HSE06 run on (HBr)(Br2) in P-1 finished: calculated electronic band gap = 2.7 eV
HSE06 run on Sr14Fe14O39 in P1 finished: calculated electronic band gap = 0.8 eV
r²SCAN run on TmCuS2 in Pnma (remark: 4f levels left out) finished: calculated electronic band gap = 1.9 eV
HSE06 run on BaPtSnSi2 in I4mm finished: calculated electronic band gap = 0.0 eV
r²SCAN+rVV10 run on InSn5Se6 in C2/m finished: calculated electronic band gap = 0.0 eV
r²SCAN run on LaMg4 in I4/m finished: calculated electronic band gap = 0.0 eV
HSE06 run on Ra3SrSn2O6 in P-3m1 finished: calculated electronic band gap = 2.6 eV
HSE06 run on K2LaNpO6 in Fm-3m finished: calculated electronic band gap = 3.2 eV
r²SCAN+U run on Na2Ni(CO3)(PO4) in P1 finished: calculated electronic band gap = 0.0 eV
HSE06 run on HgAl2Te3Se in P1 finished: calculated electronic band gap = 2.0 eV
HSE06 run on Na4Be(NH2)6 in Fdd2 finished: calculated electronic band gap = 3.7 eV
HSE06 run on FeCrSe4 in C2/m finished: calculated electronic band gap = 0.0 eV
HSE06 run on CoAuSe2 in P63/mmc finished: calculated electronic band gap = 0.6 eV
HSE06 run on Ca3AuIn3Si2 in P-62m finished: calculated electronic band gap = 0.0 eV
HSE06 run on C10H7N3O in P-1 finished: calculated electronic band gap = 3.2 eV
HSE06 run on BaMnS3 in C2/c finished: calculated electronic band gap = 0.8 eV
HSE06 run on mercury(II) orthoarsenate in P21/c finished: calculated electronic band gap = 2.6 eV
HSE06 run on La8CSe4S3 in R-3m finished: calculated electronic band gap = 0.0 eV
HSE06 run on barium ferroniobate in Fm-3m finished: calculated electronic band gap = 3.3 eV
HSE06 run on Na2AgPaBr8 in P2/m finished: calculated electronic band gap = 2.0 eV
r²SCAN+U run on Ba4NiOs2O12 in R-3m finished: calculated electronic band gap = 0.0 eV
HSE06 run on Sn4SI6 in C2/m finished: calculated electronic band gap = 1.8 eV
GW (G0W0@r²SCAN) run on triclinic CaGe2O5 finished: calculated electronic band gap = 5.5 eV
HSE06 run on zirconium tungstate in P-3m1 finished: calculated electronic band gap = 5.0 eV; vs measured: ZrW2O8 (P213): band gap 4.0 eV